Simulation summary

When Al3BO6 in Pmn21 is calculated with r2SCAN+U, the net moment is 0.00 μB per atom.
When SmBiS in P4/nmm is calculated with the Hubbard-I limit (on PBEsol, with multiplets scaled to measurement), the height of the empty 4f level above the Fermi level is 0.50 eV and the valence of the lanthanide in the Hubbard-I limit is 3.
We ran PBE on orthorhombic KBCl4 in Pmn2_1, no. 31 and found that its volume is 30.0 Å³ per atom.
When Li3Ni2AlO6 in C2/m is calculated with r2SCAN+U, the energy of formation is -2.02 eV per atom.